DFT results

DFT-r2SCAN gives the (110) surface of Ti5Nb in Amm2 (7.8 Å film) a surface energy σ of 2.1 J/m².

DFT-PBEsol predicts that RhPd3 in I4/mmm has a lattice constant a of 3.855 Å, a cell parameter along the c axis of 7.699 Å, a mass per unit volume of 12.26 g cm⁻³, a mean nearest-neighbor separation of 2.724 Å and a shortest interatomic distance of 2.724 Å.

DFT-PBEsol gives the (110) face of intermetallic TiTaNbIr in F-43m (thickness t = 13.4 Å) a density of states within about 0.2 eV of the Fermi energy of 0.904 states/eV per atom.

MS-PBEl predicts that manganese iron boride (MnFeB2) in Amm2 has a magnetization M of 1.0 μB per atom. As measured, MnFeB2 (alloy, Pnma) has a saturation moment per atom of 0.6816 μB (magnetometry).

HISS predicts that P substituting for O (site 5 of 5) in PbZrO3 in Pbam (1 in 24) (remark: doubtful) has a theoretical maximum bandgap in the neighbourhood of the Fermi energy of 1.288 eV.

MACE-MPA-0+D3(BJ) (machine-learned potential) predicts that a two-dimensional structure of Sb2SSeTe in C2/m (3L) has a cleavage energy E_cl of 0.4 J/m².

DFT-HSE06 gives palladium rhodium selenide (PdRh2Se4) in I4_1/amd a density of states within about 0.4 eV of the Fermi energy of 0.387 states/eV per atom.

DFT-HSE06 gives intermetallic Sr2IrNi in R3m a density of states within about 0.4 eV of the Fermi energy of 0.590 states/eV per atom.

DFT-r2SCAN gives the (110) face of intermetallic YAgCuIn in F-43m (thickness t = 7.1 Å) a surface energy σ of 1.2 J/m².

HISS gives the (100) surface of W2Al5 in P4/mbm (4.6 Å film) (remark: doubtful: it includes the strain energy of another functional's geometry) a surface energy σ of 2.2 J/m².

SevenNet-0 (machine-learned potential) gives Al8AsP3Sb4 in C2 a bulk modulus of 69 GPa.

r2SCAN+D3(BJ)+SOC gives the (001) face of hafnium zirconium carbide (HfZr2C3) in I4/mmm (thickness t = 13.9 Å) a density of states within about 0.2 eV of the Fermi energy of 0.122 states/eV per atom.

MACE-MPA-0 (machine-learned potential) gives C substituting for P (4-fold site) in yttrium iridium copper phosphide (Y2Ir4CuP3) in P-4m2 (1 in every 12 substituted) a substitutional energy of 2.9 eV.

DFT-PBEsol gives the (010) face of mercury zinc telluride (Hg2Zn3Te5) in Cm (thickness t = 4.4 Å) a theoretical E_g (direct) of 1.818 eV.

SCAN+rVV10 predicts that a (001) film of RbTiSe2 (about 8 Å thick (on the ordered crystal's own axes), with S for the outermost Se) has a magnetization M of 0.2 μB per atom.

DFT-HSE06 predicts that a neutral H interstitial in Hg4SSe2Te in I-42m (32-atom cell, from the pure elements) (remark: doubtful: it includes the strain energy of another functional's geometry) has an E_form of 0.8 eV.

DFT-r2SCAN gives a film with its surfaces parallel to the (110) planes of intermetallic PdAl (ca. 10 Å thick, outermost aluminum exchanged for zinc) a work function Φ of 4.3 eV.

DFT-PBEsol gives Br substituting for O (site 1 of 2) in NiB2O4 in C2/c (3.12% Br) (remark: not the ground state; doubtful: the cell isn't fully relaxed) a total spin moment per cell of 15 μ_B and a max. atomic spin moment m_s of 1.593 μ_B.

PET-OMat-S (machine-learned potential) gives nickel zinc germanide (Ni6Zn2Ge) in P-62m (remark: without LO-TO splitting) a maximum zone-center phonon frequency (no LO-TO splitting) of 277 1/cm.

DFT (LDA) gives the (100) face of intermetallic Fe3PtNi2 in Cmmm (thickness t = 3.6 Å) a density of states within about 0.2 eV of the Fermi energy of 0.960 states/eV per atom, a spin polarization near E_F of -61.96 % and a max. atomic spin moment m_s of 3.015 μ_B.

DFT-PBEsol predicts that InPS3Se in P1 has an enthalpy of formation of -0.4 eV/atom.

DFT-HSE06 predicts that Zn4SSe2Te in R3m has a lattice constant a of 4.064 Å, a cell parameter along the c axis of 39.83 Å, a mass per unit volume of 5.064 g cm⁻³, a mean nearest-neighbor separation of 2.447 Å and a shortest interatomic distance of 2.352 Å.

HSEsol gives the (0001) face of palladium in R-3m (thickness t = 6.8 Å) a density of states within about 0.2 eV of the Fermi energy of 1.136 states/eV per atom.

MS1 gives the (10-10) face of TiPo in P6_3/mmc (thickness t = 12.9 Å) (remark: doubtful: it includes the strain energy of another functional's geometry) a surface energy σ of 0.1 J/m².